First-principles data

According to M06-SX, 1T-silicon ditelluride (P3̄m1, #164) (+2.4% (0001) biaxial strain, out-of-plane dimension fixed) has a calculated band gap of 0.00 eV.

At the DFT (PBEsol) level, tetragonal tungstia (P4̄2₁m, #113) (remark: doubtful: two programs disagree under PBEsol) shows a calculated band gap of 1.19 eV. Experiment gives WO3 (P21/c) a band gap of 2.76 eV.

According to hybrid DFT (HSE06), orthorhombic SrSnSeTe (Pmm2, #25) has a calculated band gap of 0.74 eV.

According to PET-OMat-S (machine-learned potential), orthorhombic Rh₂InSn₃ (Fmm2, #42) has a lowest optical phonon at the zone centre (negative if imaginary) of 84.11 cm⁻¹.

According to WC, triclinic InPO₂S₂ (P1, #1) has a mean electron effective mass of 0.56 m_e.

At the DFT (r2SCAN) level, monoclinic NaS₂F₂ (C2/m, #12) shows a lowest optical phonon at the zone centre (negative if imaginary) of -92.66 cm⁻¹.

At the DFT (r2SCAN) level, tetragonal Cs₅AgCl₄ (I4/mmm, #139) shows a formation energy of -1.75 eV/atom.

According to LDA (VWN), GeTe (P3m1) has a density of states within about 0.2 eV of the Fermi level of 0.152 states/eV per atom and a mean Fermi velocity of 4.862 10⁵ m/s.

At the r2SCAN+D3(BJ) level, trigonal In₃P₂As (P3̄m1, #164) (ε = +1% along [0001], all other strain components zero) shows a density of states within about 0.2 eV of the Fermi level of 0.454 states/eV per atom.

According to HSEsol, orthorhombic TaWV₂S₈ (Pmm2, #25) ((010) in-plane biaxial strain of +0.8%) has a calculated band gap of 0.00 eV.

According to DFT (PBEsol), Zr6Ta3Ir2Rh (Cmmm) (+2.25% biaxial strain in the (100) plane, other dimensions held) (remark: without LO-TO splitting) has a highest zone-center phonon frequency of 202 cm-1.

At the optB88-vdW level, triclinic CaCl₄ (P1̄, #2) shows a calculated band gap of 2.18 eV.

According to hybrid DFT (HSE06), orthorhombic Ag₂FeVS₄ (Amm2, #38) (with the lattice vectors of Ag₂FeSnS₄) has a net magnetic moment of 0.12 μB/atom.

According to DFT (LDA), monoclinic SrNa₂SiS₃Se (Cm, #8) (remark: doubtful: it includes the strain energy of another functional's geometry) has a formation energy of -1.35 eV/atom.

According to MACE-MPA-0 (machine-learned potential), MnIrPtAl (F-43m) has a formation energy of -0.64 eV/atom.

According to DFT (PBEsol), tetragonal V₅Pt₃ (P4̄m2, #115) has an elastic constant C33 of 350.8 GPa, an elastic constant C44 of 66.98 GPa, a Poisson's ratio (Hill average) of 0.353, a longitudinal speed of sound in a polycrystal of 5.282 km/s, a transverse speed of sound in a polycrystal of 2.517 km/s and an elastic Debye temperature of 351.9 K.

At the Hartree-Fock level, rhombohedral Na₃WO₃F₃ (R3, #146) shows a bulk modulus of 48 GPa.

According to DFT (r2SCAN), monoclinic Pt₄Au (C2/m, #12) (remark: without LO-TO splitting) has a highest zone-center phonon frequency of 178 cm-1.

According to TM, hexagonal CaAg₂Ga₃ (P6/mmm, #191) has a density of states within about 0.2 eV of the Fermi level of 0.262 states/eV per atom.

At the r2SCAN+rVV10 level, rhombohedral BaZn₂Si (R3̄m, #166) shows a formation energy of -0.19 eV/atom.

At the PET-OMAD-S (machine-learned potential) level, monoclinic Hg₃ZnSeS₂Te (Cm, #8) shows a volume of 26.6 Å³/atom.

At the DFT (PBEsol) level, monoclinic aluminum orthoniobate (P2/c, #13) shows a lowest optical phonon at the zone centre (negative if imaginary) of 152.5 cm⁻¹, a mean electronic relative permittivity of 5.051 and a long-wavelength refractive index (mean over directions) of 2.247.

At the DFT (LDA) level, hexagonal Ta₂NiAl₃ (P6₃/mmc, #194) (at 20 GPa) shows a volume of 13.0 Å³/atom.

At the r2SCAN+rVV10 level, HfPdAgGa (F-43m) shows a formation energy of -0.41 eV/atom.

At the DFT (LDA) level, orthorhombic Co₂WSi₂ (Fmmm, #69) shows a density of states within about 0.4 eV of the Fermi level of 0.718 states/eV per atom.

At the PET-OMat-S (machine-learned potential) level, rhombohedral Cd₃Zn₂Se₂Te₃ (R3m, #160) ((0001) in-plane biaxial strain of -0.75%) shows an energy relative to the unstrained cell of 0.892 meV/atom and a mean in-plane stress, positive in tension of -0.610 GPa.

At the DFT (r2SCAN) level, tetragonal CsRb₂TaTe₄ (I4̄2m, #121) shows a volume of 45.5 Å³/atom.

According to r2SCAN+rVV10, monoclinic Sr₄SeSBr₄ (C2/m, #12) has a hole mass (harmonic mean over directions) of 1.016 m_e and an energy of mixing from Sr2SeBr2 and Sr2SBr2 in the R-3m structure of 2.408 meV/atom.

According to DFT (PBEsol), trigonal BaRu₂O₆ (P3̄1m, #162) (with the lattice vectors of CaRu₂O₆) has a calculated band gap of 0.00 eV.

According to GW (G₀W₀@r2SCAN), tetragonal magnesium monoxide (P4₂/mnm, #136) has a calculated smallest direct gap of 6.026 eV. When MgO (Fm-3m) is measured, the band gap is 8.0 eV (probably optical gap).

At the EAM (force field) level, CuAl (Cmme) shows a volume of 14.6 Å³/atom. When CuAl (C2/m) is measured, the volume is 14.03 Å³/atom (diffraction).

According to DFT (LDA), tetragonal V₄NbSi₄ (I4/m, #87) (remark: doubtful: it includes the strain energy of another functional's geometry) has a formation energy of -0.11 eV/atom.